DFT results

We ran optB88-vdW on BaHgSe2 [Pmc21] and found that its average volume per atom is 31.6 Å^3/atom. As measured, it has a volume of 30.76 Å³/atom (153 K, diffraction).
When monoclinic As2Te3 is calculated with AM05, the average volume per atom is 28.4 Å^3/atom. Experimentally, it has a volume of 28.35 Å³/atom (300 K, diffraction).
When Sr [Fm-3m] is calculated with B3LYP, the average volume per atom is 56.2 Å^3/atom. As measured, it has a volume of 56.32 Å³/atom (diffraction).
We ran OFR2 on rock-salt CrN [Fm-3m] and found that its average volume per atom is 8.7 Å^3/atom. In the lab, it shows a volume of 8.92 Å³/atom (diffraction).